First-principles data

According to r²SCAN+rVV10, Mo3S5Se [P3m1] has a theoretical lowest direct bandgap of 1.276 eV. According to mBJ, Cd3BeTe4 [R3m] has a mh* (harmonic average over directions) of 0.337 m₀. At the LDA level, Cu4Pd5 [I4/mmm] shows an electronic DOS in a window of about ±0.2 eV centered on the Fermi energy of 0.779 states/eV per atom. According to v2-sregTM, titanium tritelluride [P21/m] has an electronic DOS in a window of about ±0.2 eV centered on the Fermi energy of 0.342 states/eV per atom. According to r2SCAN, Sc3S2 [R-3m] (-3% biaxial strain in the (10-10) plane) has a lattice parameter a of 3.630 Å, a c-axis length of 25.57 Å, a mass density of 3.493 g/cm³, a ⟨dNN⟩ of 2.552 Å, a shortest Sc nearest-neighbour distance of 2.549 Å and a first-shell Sc bond distance (max.) of 2.580 Å. According to optPBE-vdW, Co7PdGe4 [P-3m1] (remark: doubtful: it includes the strain energy of another functional's geometry) has an E_f of -0.07 eV/atom. At the PET-OMat-S (machine-learned potential) level, Ga2SrP2 [P63/mmc] shows an elastic constant C44 of 44.75 GPa, a VRH Poisson's ratio of 0.201, a longitudinal acoustic velocity (polycrystalline average) of 5.346 km s⁻¹, a vt (polycrystal) of 3.271 km s⁻¹ and an elastic-constant Debye temperature TD of 378.7 K. When C5H4N2O3S2 (P-1) is measured, a = 5.833, b = 7.459, c = 9.197 Å (293 K, X-ray diffraction, on the paper's own axes). According to HSE06+D3, C5H4N2O3S2 [P-1] (at 2 GPa) has a lattice parameter a of 5.666 Å, a lattice constant b of 7.218 Å, a c-axis length of 8.686 Å, a mass density of 2.099 g/cm³, a ⟨dNN⟩ of 1.230 Å and a shortest N nearest-neighbour distance of 1.011 Å. At the WC level, SnGeSi6 [I-4] (+2.4% biaxial strain in the (100) plane) (remark: doubtful: the gap is so narrow that the bands may be crossed or inverted) shows a theoretical E_gap of 0.14 eV. According to PET-OMAD-S (machine-learned potential), BeHg3S4 [Amm2] has an E_f of -0.34 eV/atom. According to HSE06, CrNi3 [I4/mmm] (remark: doubtful) has an E_f of 0.04 eV/atom. According to LAK, Ge5Si2 [R3m] (at 6 GPa) has a CBM effective mass of 0.28 m₀. According to r2SCAN, HfNb3O8 [Pmmm] (-2% uniaxial strain along [100]) has a first-shell Hf bond distance (max.) of 2.066 Å and an avg. transverse strain εT of 0.660 %. At the HLE17 level, CoIr7 [Fm-3m] shows an electronic DOS in a window of about ±0.2 eV centered on the Fermi energy of 0.940 states/eV per atom, a spin polarization near EF of -3.50 % and a highest spin magnetic moment among all atomic sites of 2.156 μ_B. At the PBEsol level, BiGaIn6 [P4/mmm] (-3% biaxial strain in the (100) plane) (remark: doubtful) shows an elastic strain energy of 4.568 meV atom⁻¹. According to PET-OMAD-S (machine-learned potential), Cd2BaP2 [P-3m1] (+1.5% biaxial strain in the (11-20) plane) has an elastic strain energy of 3.742 meV atom⁻¹ and a half-trace of the in-plane stress tensor (compression negative) of 1.581 GPa. At the SevenNet-l3i5 (machine-learned potential) level, Pt6CrZr [P4/mmm] shows a K0 of 215 GPa. According to mBEEF, InSbF6 [R-3] has a CBM effective mass of 0.86 m₀. According to HSE06, Mn4C3O [R-3m] has an electronic DOS in a window of about ±0.2 eV centered on the Fermi energy of 0.263 states/eV per atom, a spin polarization near EF of 67.62 % and a highest spin magnetic moment among all atomic sites of 3.707 μ_B. At the PET-OMAD-S (machine-learned potential) level, MgCdSe2 [I-42d] shows an E_f of -0.89 eV/atom. According to HSE06, Pb2HfSrO6 [P4mm] has a theoretical lowest direct bandgap of 2.945 eV. Experimentally, SnS (alpha) has a bulk modulus of 36.6 GPa. At the MACE-MPA-0 (machine-learned potential) level, NaCl-type tin monosulfide shows a K0 of 58 GPa. According to PET-OMAD-S+D3(BJ) (machine-learned potential), indium monosulfide [P-3m1] has a G_VRH of 23.79 GPa, an isotropic Young's modulus in the Voigt–Reuss–Hill (VRH) scheme of 60.09 GPa, an elastic constant C11 of 90.87 GPa, an elastic constant C12 of 27.42 GPa, an elastic constant C13 of 23.30 GPa and an elastic constant C33 of 59.10 GPa. At the PBEsol level, IrGe [Pnma] (at 12 GPa) shows an optical reflectivity at a wavelength of 589 nm of 42.37 %, a refractive index at 589 nm of 4.065, an absorption index k at 589 nm of 1.599, a refractive index at 193 nm of 2.659 and an absorption index k at 193 nm of 2.503.